Computed values

| Compound | Symmetry | System | Method | Remark | Highest zone-center phonon frequency [cm-1] | observed |
|---|---|---|---|---|---|---|
| Co2IrZn | P4/mmm | - | hybrid DFT (HSE06) | without LO-TO splitting | 247 | - |
| Cu3Au-type Pt3Sn | - | +1% biaxial strain in the (111) plane | HISS+SOC | without LO-TO splitting | 178 | - |
| Sr3Se2Te | P-3m1 | - | N12 | without LO-TO splitting | 173 | - |
| RbIF | I4/mmm | - | DFT-PBEsol | without LO-TO splitting | 272 | - |
| K2NiF4-type dicalcium silicate | - | - | DFT-PBEsol | without LO-TO splitting | 737 | - |
| PbGe4S2Se3 | R3m | - | DFT (r2SCAN) | without LO-TO splitting | 257 | - |
| barium thioaluminate | I422 | - | MACE-MPA-0+D3(BJ) (machine-learned potential) | without LO-TO splitting | 502 | - |
| ZrVW | P4/nmm | - | DFT-PBEsol | without LO-TO splitting | 281 | - |
| Ta2Nb2CN | P3m1 | -2% biaxial strain in the (11-20) plane | PET-OMat-S (machine-learned potential) | without LO-TO splitting | 659 | - |
| CaLaZnNbO6 | P1 | - | SevenNet-0 (machine-learned potential) | without LO-TO splitting | 726 | - |
| AuGeSb | P213 | - | PET-OMAD-S (machine-learned potential) | without LO-TO splitting | 189 | - |
| Mo3Pt | P2/m | - | EAM (force field) | doubtful: it relaxed to a cell whose proportions differ from the given one's by over 8%; without LO-TO splitting | 264 | - |
| Ba2Ag | I4/mmm | - | BLYP | doubtful: it relaxed to a cell whose proportions differ from the given one's by over 8%; without LO-TO splitting | 95 | - |
| La3GeTe2 | P-3m1 | - | DFT-PBEsol | without LO-TO splitting | 153 | - |
| Ca3Se2Te | P-3m1 | at 3 GPa | DFT-PBEsol | without LO-TO splitting | 260 | - |
| LaNi4Sn | Cmmm | - | PET-OMat-S (machine-learned potential) | without LO-TO splitting | 272 | - |
| ZnPt2Si2 | C2/m | - | MACE-MPA-0 (machine-learned potential) | without LO-TO splitting | 389 | - |
| Al2NP | P-4m2 | - | PET-OMat-S (machine-learned potential) | without LO-TO splitting | 589 | - |
| rubidium dibromoiodide | R-3m | - | SevenNet-l3i5 (machine-learned potential) | without LO-TO splitting | 153 | - |
| Ca2SbBr | R-3m | - | DFT-PBEsol | without LO-TO splitting | 206 | - |
| BaSr3Ni4Si4 | I4mm | - | DFT (r2SCAN) | without LO-TO splitting | 359 | - |
| ordered Ge0.25Si0.75 | I-42d | -3% uniaxial strain along [100] | Tersoff (force field) | without LO-TO splitting | 531 | Ge0.25Si0.75 (diamond-type random alloy, Fd-3m): highest zone-centre phonon = 502 cm⁻¹ (film, 300 K, Raman scattering) |
| aluminum diboride | P6/mmm | - | DFT-PBEsol | without LO-TO splitting | 988 | highest zone-centre phonon = 980 cm⁻¹ (hexagonal AlB2-type, Raman scattering) |
| KInO2 | R-3m | - | optB88-vdW | without LO-TO splitting | 474 | - |